According to PBE+D3(BJ), a neutral Cl vacancy (site 4 of 4) in HfTiCl8 [P2] (30-atom cell) has an average outward relaxation of the first-neighbor shell around the defect of 0.291 angstrom and a largest displacement of a host atom of 0.322 angstrom.
At the GGA-PBEsol level, PbCdSeTe [R3m] (under +3% of biaxial strain in the (0001) plane (on the ordered crystal's own axes)) shows a lattice parameter along the a axis of 4.401 angstrom and a lattice parameter c of 20.18 angstrom.
According to MACE-MPA-0 (machine-learned potential), Fe2PtNi3 [P4/mmm] has a bulk modulus B of 194 GPa.
According to SCAN, a neutral O vacancy (3-fold site) in Hf2ZrSnO8 [Fmm2] (24-atom cell, from the pure elements) (remark: doubtful: it includes the strain energy of another functional's geometry) has a defect formation enthalpy ΔHf of 3.82 eV.
According to revPBE+D3(BJ), the (100) Mg3H2Cl4 surface [I4/mmm] (7.3 Å film) has a valence band maximum below the vacuum level of 7.63 eV.
In experiments on Bi2Te3 (R-3m), a = 4.38, c = 30.36 Å (trigonal, layered) and the density is 7.859 g/cm³ (hexagonal, 298 K). According to PBE+D3(BJ), Bi2Te3 [R-3m] has a lattice parameter along the a axis of 4.378 angstrom, a lattice parameter c of 30.20 angstrom, a mass density of 7.957 g/cm3, a nearest-neighbor distance averaged over all atoms of 3.100 angstrom and a mean spacing of neighbouring layers of 10.07 angstrom.
At the MS2 level, the (10-10) surface of PbSnS2 [R-3m] (7.3 Å film) shows a conduction band minimum below the vacuum level of 4.22 eV.
At the GGA-PBE level, IrPtSi2 [P21/m] shows a lattice parameter along the a axis of 5.471 angstrom, a b of 3.577 angstrom, a lattice parameter c of 6.092 angstrom, a mass density of 12.36 g/cm3, a nearest-neighbor distance averaged over all atoms of 2.421 angstrom and a cell angle beta (conventional cell) of 90.71 deg.
As measured, bulk HfO2 (monoclinic, P21/c) has a smallest direct gap of 5.61 eV (powder, 300 K, diffuse reflectance). At the PBE0@PBE level, the (100) surface of HfO2 [P42/nmc] (8.9 Å film) shows a calculated direct gap Eg,dir of 5.656 eV.
At the PBE+D3(BJ) level, the (001) surface of AuIn4 [Ccce] (12.8 Å film) shows a vacuum work function of 3.91 eV.
At the GGA-PBE level, the (100) surface of ScGaO3 [C2/m] (12.7 Å film) shows a valence band maximum below the vacuum level of 6.48 eV.
At the GGA-PBE level, the (001) ST12 Ge surface (10.5 Å film, hydrogen-capped) shows a valence band maximum below the vacuum level of 5.05 eV.